First-principles data

## CuAlS2 (P3m1)
HSEsol results
calculated energy gap: 0.93 eV
expt.: CuAlS2 (I-42d): band gap 3.5 eV (optical absorption and thermoreflectance)

## GaAlP2 (P3m1), +1% uniaxial strain along [11-20]
DFT-LDA results
total energy per atom referenced to zero strain: 0.803 meV per atom
applied uniaxial stress (σ > 0 for tension): 1.317 GPa

## h-BN (P63/mmc)
rev-vdW-DF2 results
volume per atom: 9.0 Å³/atom
expt.: volume 9.04 Å³/atom (diffraction)

## PtIn2 (Fm-3m), +2.25% [110] uniaxial strain
WC results
volume per atom: 22.1 Å³/atom
expt.: unstrained PtIn2 (Fm-3m): volume 21.37 Å³/atom (diffraction)